When bcc Mo is calculated with MACE-MPA-0 (machine-learned potential), the V/N is 15.6 Å³/atom. In experiments on Mo (Im-3m), the volume is 15.58 Å³/atom (diffraction).
We ran MACE-MPA-0+D3(BJ) (machine-learned potential) on ordered W0.5Mo0.5Se3 [Pmma, no. 51] (at 2 GPa) and found that its V/N is 30.6 Å³/atom.
When Ba2Sc4HfZrO12 [Pm, no. 6] (at 4 GPa) is calculated with MACE-MPA-0 (machine-learned potential), the V/N is 12.7 Å³/atom.
We ran PBE+D3(BJ) on TiMoS4 [P-6m2] and found that its V/N is 17.7 Å³/atom.
When ScIn2GaO6 [R3, no. 146] (-1.5% biaxial strain in the (0001) plane) is calculated with GGA-PBEsol, the V/N is 11.6 Å³/atom.
When cubic BaPbO3 [Pm-3m] is calculated with GGA-PBEsol, the V/N is 16.6 Å³/atom. As measured, BaPbO3 (C2/m) has a volume of 15.47 Å³/atom (diffraction).
We ran PBE+D3 on ZB GaAs and found that its V/N is 23.5 Å³/atom. In experiments on it, the volume is 22.59 Å³/atom (diffraction).
When TiCrN2 [P-3m1, no. 164] (-0.5% biaxial strain in the (0001) plane) is calculated with GGA-PBEsol, the V/N is 8.8 Å³/atom.
When InN [F-43m, no. 216] is calculated with r²SCAN, the V/N is 15.7 Å³/atom. When InN (P63mc) is measured, the volume is 15.39 Å³/atom (diffraction).
When HgZnSSe [Pmm2, no. 25] is calculated with Stillinger-Weber (force field), the V/N is 23.9 Å³/atom.
We ran MACE-MPA-0 (machine-learned potential) on MgZn3O4 [P3m1] and found that its V/N is 12.3 Å³/atom.
We ran GGA-PBE on oP10-FeB4 and found that its V/N is 7.2 Å³/atom. In experiments on it, the volume is 7.28 Å³/atom (diffraction).
We ran SevenNet-l3i5 (machine-learned potential) on cubic Laves phase LaIr2 (-1.2% uniaxial strain along [110]) and found that its V/N is 19.3 Å³/atom. When unstrained LaIr2 (Fd-3m) is measured, the volume is 18.92 Å³/atom (diffraction).
We ran PET-MAD-S 1.6 (machine-learned potential) on CsRbGe2I6 [Pm, no. 6] and found that its V/N is 44.5 Å³/atom.
When Cd2Mn3O8 [C2/m, no. 12] is calculated with PBE+U, the V/N is 11.9 Å³/atom. In the lab, it shows a volume of 11.22 Å³/atom (diffraction).
When W3Mo [R-3m] is calculated with r²SCAN, the V/N is 15.9 Å³/atom.
When ZrW2MoN4 [P2/m] (+0.8% uniaxial strain along [100]) is calculated with GGA-PBEsol, the V/N is 10.4 Å³/atom.
When pyrite-type CdS2 (+1% uniaxial strain along [111]) is calculated with PET-OMat-S (machine-learned potential), the V/N is 22.0 Å³/atom.
We ran GGA-PBE on BaGaAlTe4 [I222, no. 23] and found that its V/N is 36.3 Å³/atom.
When In2Al4As4BiP [P3m1] (at 4.5 GPa) is calculated with GGA-PBEsol, the V/N is 23.7 Å³/atom.
When NaLiSO4 [P6_3, no. 173] is calculated with GGA-PBE, the V/N is 13.4 Å³/atom. Experimentally, NaLiSO4 (P31c) has a volume of 11.83 Å³/atom (296 K, diffraction).
We ran GGA-PBEsol on Ir2Pt2GeSi3 [Pm, no. 6] (+1% uniaxial strain along [100]) and found that its V/N is 14.8 Å³/atom.
When B1 NaBr (+4.5% biaxial strain in the (001) plane) is calculated with PW91, the V/N is 29.2 Å³/atom. Measurements on unstrained NaBr (Fm-3m) find a volume of 26.65 Å³/atom (305 K, diffraction).
We ran MACE-MPA-0 (machine-learned potential) on TaMoCN [R3m, no. 160] and found that its V/N is 10.8 Å³/atom.